First-principles data

DFT-PBEsol gives Hf$_{2}$N$_{2}$S (P6$_{3}$/mmc, hexagonal) a hole effective mass (harmonic mean over directions) of 0.426 m₀, a G$_{H}$ of 78.46 GPa, a Young's modulus (Voigt–Reuss–Hill average) of 205.5 GPa, an elastic constant C$_{11}$ of 296.6 GPa and an elastic constant C$_{12}$ of 167.2 GPa.

vdW-DF-cx predicts that zirconium tetrachloride (ZrCl$_{4}$) (P2/c, monoclinic) (remark: doubtful) has an average electron effective mass of 3.06 m₀.

rev-vdW-DF2 predicts that Al2TeSe (R3m) has a formation energy per atom of -0.60 eV per atom.

r²SCAN+D3(BJ) predicts that BiF5 (I4/m) has a static dielectric constant ε$_{0}$ of 6.9.

DFT-r2SCAN predicts that HZO (HfZrO$_{4}$) (Cmmm, orthorhombic) (at 12 GPa) has a calculated lowest direct bandgap of 4.337 eV.

DFT-PBEsol predicts that In2AlN3 (R3) has an a-axis lattice constant of 5.861 Å, a unit-cell parameter c of 16.53 Å, a density ρ of 6.051 g/cm^3 and a ⟨d$_{NN}$⟩ of 1.993 Å.

When AlN (P63mc) is measured, the static permittivity is 8.9. DFT-PBEsol gives AlN (Fm-3m) a static dielectric constant ε$_{0}$ of 18.1.

Experimentally, unstrained GaSe (P63/mmc) has a volume of 24.13 Å³/atom (diffraction). DFT (LDA) predicts that gamma-GaSe (R3m) (-3% biaxial strain in the (0001) plane) has a cell volume per atom of 22.8 Å³ per atom.

DFT (LDA) predicts that Hg6S2Se3Te (P3m1) has a cell volume per atom of 27.6 Å³ per atom.

DFT-PBE gives Ba$_{2}$ZrTiO$_{6}$ (P4mm, tetragonal) (started as Cm) (remark: doubtful: it includes the strain energy of another functional's geometry) an energy per atom referenced to the P4mm structure of -0.03 meV per atom.

DFT-PBEsol predicts that CdAl2Se2Te2 (P1) has an average electron effective mass of 0.20 m₀.

TASK gives ScSi$_{2}$NbO$_{8}$ (I$\bar{4}$m2, tetragonal) an average electron effective mass of 2.44 m₀.

GW (G₀W₀@PBE) predicts that Al$_{4}$As$_{3}$P (P$\bar{4}$3m, cubic) has a calculated band-gap energy of 1.91 eV.

DFT-r2SCAN predicts that CoPtSi2 (P21) (remark: doubtful: it includes the strain energy of another functional's geometry) has a formation energy per atom of -0.35 eV per atom.

DFT-PBEsol gives MgCo$_{6}$Si$_{4}$Ge$_{2}$ (P3m1, trigonal) (-1% biaxial strain in the (0001) plane) a cell volume per atom of 11.7 Å³ per atom.

DFT-PBEsol predicts that PbSn$_{2}$ (P2, monoclinic) has a formation energy per atom of 0.02 eV per atom.

HSE06@PBE predicts that a freestanding sheet of Zn$_{2}$NBr (+2% biaxial strain in its plane) (remark: doubtful) has an ionization potential of 5.41 eV.

MACE-MPA-0 (machine-learned potential) predicts that Mg2CrMoO8 (I-4m2) (remark: without LO-TO splitting) has a maximum zone-center phonon frequency (no LO-TO splitting) of 932 cm-1.

rSCAN predicts that MoMnO$_{4}$ (Cmmm, orthorhombic) has a total magnetic moment per atom of 0.67 μB per atom.

DFT-PBEsol gives In$_{7}$N$_{2}$P$_{3}$As$_{2}$ (Imm2, orthorhombic) a cell volume per atom of 22.9 Å³ per atom.

DFT-PBEsol predicts that Hf$_{2}$ZrTiO$_{8}$ (Pmm2, orthorhombic) (+1% biaxial strain in the (001) plane) has an average electron effective mass of 1.19 m₀.

DFT (LDA) predicts that NaLaHf$_{2}$O$_{6}$ (I$\bar{4}$2m, tetragonal) has a hole effective mass (harmonic mean over directions) of 1.148 m₀.

DFT-PBEsol gives Pr$_{2}$RuFeSi$_{2}$ (P$\bar{4}$m2, tetragonal) (remark: doubtful) a DOS near E$_{F}$ (about ±0.2 eV) of 2.289 states/eV per atom, a spin polarization around the Fermi energy of 63.99 % and a max. atomic spin moment m$_{s}$ of 1.924 Bohr magnetons.

TPSS predicts that TaRuIrCo (Pmmm, orthorhombic) (+3.6% uniaxial strain along [010]) has a DOS near E$_{F}$ (about ±0.2 eV) of 0.864 states/eV per atom and an average Fermi velocity of 3.770 10⁵ m/s.